Calculations on LaYAl2 (space group P21/m) with DFT-r2SCAN yield a ρ_calc of 4.24 g/cm³, an energy relative to competing phases of 58 meV atom⁻¹, a cohesive energy of 4.22 eV/atom and a total density of states (TDOS) at E_F of 0.74 per eV per atom.

With DFT-r2SCAN, we obtain for BaNiCuP₂ (space group No. 119) a cell volume per atom of 18.8 A^3/atom.

Calculations on WMo₂Rh₆Zn (space group No. 38) with DFT-r2SCAN yield a cell volume per atom of 14.2 A^3/atom.

With r2SCAN+rVV10, we obtain for rubidium tribromide (space group No. 62) a formation energy from the elements of -1.06 eV/atom. Experimentally, it has a formation enthalpy of -100 kcal/mol (298 K).

Calculations on double perovskite Ca₂MgTeO₆ with DFT-PBE yield a ρ_calc of 4.51 g/cm³, an energy relative to competing phases of 2 meV atom⁻¹ and a cohesive energy of 4.94 eV/atom.

Calculations on HfMn₆Ga₂Ge₄ (space group No. 191) with DFT-r2SCAN yield a ρ_calc of 8.47 g/cm³, a cohesive energy of 3.84 eV/atom and a total density of states (TDOS) at E_F of 0.421 per eV per atom.

With r2SCAN+D4, we obtain for cinnabar mercury telluride (space group No. 152) a cell volume per atom of 31.5 A^3/atom. As measured, HgTe (F-43m) has a volume of 34.01 Å³/atom (diffraction).

With DFT-r2SCAN, we obtain for ZrTaP2 (space group P63/mmc) a formation energy from the elements of -1.17 eV/atom.

With r2SCAN+rVV10, we obtain for RbScCl3 (space group Imma) a magnetic moment of 0.20 μB per atom.

Calculations on CsSnBi (space group No. 44) with DFT-HSE06 yield a theoretical bandgap of 0.94 eV.

Calculations on ZnCo2Se4 (space group Fd-3m) with DFT-r2SCAN yield a cell volume per atom of 18.5 A^3/atom.

With DFT-HSE06, we obtain for TlAuBr₄ (space group No. 14) a theoretical smallest direct gap of 2.21 eV and a theoretical band gap with SOC of 2.05 eV.